Compound & Symmetry & Case & Theory & Remark & Result & experiment \\
\hline
trigonal Mg3Sb2 & - & cell parameters taken from Mg3Bi2 & r2SCAN & - & G_VRH 9.61 GPa; Hill-averaged Young's modulus 26.40 GPa; C11 66.84 GPa; C12 29.92 GPa; C13 12.87 GPa & unstrained Mg3Sb2 (P-3m1): shear modulus 15.7 GPa (resonant ultrasound spectroscopy), Young's modulus 41 GPa (approximate value) \\
SnCdSTe & R3m, No. 160 & - & MACE-MPA-0 (machine-learned potential) & - & G_VRH 7.41 GPa; Hill-averaged Young's modulus 20.66 GPa; C11 57.08 GPa; C12 33.25 GPa; C13 21.06 GPa; C33 39.04 GPa & - \\
Ti2TaVC4 & C2/m & - & SevenNet-l3i5 (machine-learned potential) & - & G_VRH 169.2 GPa; Hill-averaged Young's modulus 419.8 GPa; Poisson's ratio from the Hill-averaged bulk and shear moduli 0.241; longitudinal sound speed in the polycrystalline material 8.064 km/s; polycrystalline transverse sound velocity 4.712 km/s; Debye temperature from elastic constants 716.6 K & - \\
Nb2RuN3 & I4/mmm, No. 139 & - & MACE-MPA-0 (machine-learned potential) & doubtful: it relaxed to a cell whose proportions differ from the given one's by over 8% & G_VRH 92.22 GPa; Hill-averaged Young's modulus 254.3 GPa; C11 494.6 GPa; C12 271.9 GPa; C13 255.7 GPa; C33 606.0 GPa & - \\
PbSrO2 & R-3m, No. 166 & under an applied pressure of 4 GPa & PET-MAD-S 1.6 (machine-learned potential) & - & G_VRH 51.72 GPa; Hill-averaged Young's modulus 134.1 GPa; C11 177.1 GPa; C12 72.70 GPa; C13 82.53 GPa; C33 159.1 GPa & - \\
Zn2SnSiO6 & R3 & - & MACE-MPA-0 (machine-learned potential) & - & G_VRH 97.13 GPa; Hill-averaged Young's modulus 251.3 GPa; C11 371.2 GPa; C12 156.7 GPa; C13 124.2 GPa; C33 292.4 GPa & - \\
Zn3CdS3Se & Cm, No. 8 & - & Stillinger-Weber (force field) & - & G_VRH 35.91 GPa; Hill-averaged Young's modulus 93.82 GPa; Poisson's ratio from the Hill-averaged bulk and shear moduli 0.306; longitudinal sound speed in the polycrystalline material 5.290 km/s; polycrystalline transverse sound velocity 2.794 km/s; Debye temperature from elastic constants 332.8 K & - \\
Zr2N2O & I4/mmm, No. 139 & - & PBEsol & - & G_VRH 38.66 GPa; Hill-averaged Young's modulus 107.2 GPa; maximum zone-centre vibrational frequency of the computational cell 817.8 cm^-1; Poisson's ratio from the Hill-averaged bulk and shear moduli 0.386; longitudinal sound speed in the polycrystalline material 6.973 km/s; polycrystalline transverse sound velocity 3.004 km/s & - \\